Simulation summary

Within rigid-ion Morse (force field), orthorhombic MgZn2O3 (space group Cmc2_1) (under uniaxial strain of -0.8% in the [010] direction) is found to have a volume of 11.8 Å³/atom.

rhombohedral Tl4AsF (space group R-3m) was studied in PBEsol, where its cell parameter a equals 5.359 Å, its lattice parameter c equals 18.47 Å, its crystal density equals 9.885 g/cm^3, its average nearest-neighbour interatomic distance equals 2.690 Å, its smallest first-neighbour distance of thallium equals 2.467 Å and its longest Tl–X distance (X = first-shell neighbor) equals 3.112 Å.

Within PET-MAD-S 1.6 (machine-learned potential), NbWAl6 (space group P4/mmm) is found to have a softest optical mode frequency at q = 0 (negative if unstable) of 113.5 cm^-1.

ZnO (space group F-43m) was studied in LDA, where its Poisson's ratio (Hill) equals 0.384, its polycrystalline longitudinal elastic wave velocity vl equals 5.997 km s⁻¹, its transverse sound velocity vt of the polycrystalline aggregate equals 2.599 km s⁻¹ and its Debye temperature (elastic) equals 387.2 K. In experiments on ZnO (P63mc), the transverse speed of sound is 2.86 km/s (298 K). In experiments on ZnO (hexagonal, point group 6mm, P63mc), the longitudinal speed of sound is 6400 m/s (single crystal, extensional mode). In experiments on ZnO (wurtzite, P63mc), the Debye temperature is 400 K (300 K). In experiments on ZnO (zincite, P63mc), the Poisson's ratio is 0.357 (polycrystal, 298 K, 99% dense, ultrasonic interferometry).

rhombohedral Ga5AlN6 (space group R3) (+1.6% strain along [0001], no Poisson relaxation) was studied in GFN1-xTB (tight binding), where its energy difference ΔE with respect to the unstrained lattice equals 1.990 meV/atom and its uniaxial normal stress (compression negative) equals 3.043 GPa.

Within WC, wurtzite ZnTe (at 6 GPa) is found to have a calculated smallest direct gap of 1.893 eV. In the lab, ZnTe (P63mc) shows a band gap of 2.3 eV (nanostructure, micro-photoluminescence of single nanowires at room temperature).

tetragonal CuNiInF6 (space group P4_2nm) was studied in PBE+U, where its maximum spin magnetic moment on a single atom equals 1.830 μ_B.

tetragonal Ge2HfSnO6 (space group I4/m) was studied in HSE06@PBE, where its calculated smallest direct gap equals 3.083 eV.

Within MACE-MPA-0 (machine-learned potential), monoclinic Al2GeSiO7 (space group Cm) is found to have a softest optical mode frequency at q = 0 (negative if unstable) of 43.76 cm^-1.

Within PBEsol0, HfTiO4 (space group I-4m2) (+2.4% biaxial strain in the (001) plane) is found to have a calculated Eg of 4.28 eV. Experiment gives HfTiO4 (orthorhombic, Pbcn) an optical gap of 3.42 eV (nanostructure, nanocrystalline sputtered film, allowed indirect transition, optical transmission).

Within PET-MAD-S 1.6 (machine-learned potential), a 2D sheet of Bi5SbSeTe8 (in-plane εxx = εyy = -1%) is found to have an energy difference ΔE with respect to the unstrained lattice of 1.285 meV/atom and a mean in-plane 2D stress (positive = tensile) of -0.633 N/m.

tetragonal Li2PdH2 (space group I4/mmm) was studied in rSCAN (remark: doubtful: it includes the strain energy of another functional's geometry), where its formation enthalpy equals -0.49 eV per atom.

CuInTe2 (space group I-42d) was studied in LDA, where its cell parameter a equals 6.099 Å, its lattice parameter c equals 12.22 Å, its crystal density equals 6.336 g/cm^3, its average nearest-neighbour interatomic distance equals 2.584 Å and its min. NN distance for Cu equals 2.518 Å. Experimentally, it has a = 6.179, c = 12.36 Å and a density of 6.1 g/cm³ (chalcopyrite).

Within r2SCAN, monoclinic In4Al2P3As3 (space group Cm) is found to have a harmonic average of the effective mass of holes over crystal directions of 0.193 m_0.

Within PET-OMat-S (machine-learned potential), Ruddlesden-Popper Sr2TiO4 (space group I4/mmm) (biaxial ε∥ = -2%, (110) plane) is found to have an energy difference ΔE with respect to the unstrained lattice of 9.322 meV/atom and a ⟨σ∥⟩ (tension positive) of -5.558 GPa.

Within PBE+D3(BJ), trigonal ordered Sn0.8Ge0.2Se2 (space group P-3m1) (under uniaxial strain of -1.2% in the [1-100] direction) is found to have a cell parameter a of 3.762 Å, a lattice parameter c of 29.99 Å, a crystal density of 5.998 g/cm^3, an average nearest-neighbour interatomic distance of 2.683 Å, a smallest first-neighbour distance of selenium of 2.606 Å and a longest Se–X distance (X = first-shell neighbor) of 2.715 Å.